Calculated properties

r²SCAN+rVV10 gives RhAs (F-43m, cubic) a mean atomic volume of 20.1 A^3/atom. Measurements on RhAs (Pnma) find a volume of 15.09 Å³/atom (diffraction). rev-vdW-DF2 predicts that TlAs4O6Br (P6/mmm, hexagonal) has a mean atomic volume of 18.5 A^3/atom. r²SCAN+rVV10 gives LiFeTiO4 (Imma, orthorhombic) a mean atomic volume of 10.4 A^3/atom. r²SCAN+U gives Cs2GeO3 (Cmcm, orthorhombic) a mean atomic volume of 22.3 A^3/atom. As measured, Cs2GeO3 (P21/c) has a volume of 22.51 Å³/atom (diffraction). r²SCAN gives Mg2I2O9 (P1, triclinic) a mean atomic volume of 11.1 A^3/atom. r²SCAN predicts that FeNi3Al2 (P-3m1, trigonal) has a mean atomic volume of 11.6 A^3/atom. r²SCAN+U gives NaSiBO4 (P-3, trigonal) a mean atomic volume of 10.1 A^3/atom. As measured, NaSiBO4 (P63) has a volume of 10.25 Å³/atom (diffraction). GGA-PBE predicts that Rb2ZrF6 (P-3m1, trigonal) has a mean atomic volume of 18.7 A^3/atom. In experiments on it, the volume is 17.60 Å³/atom (diffraction).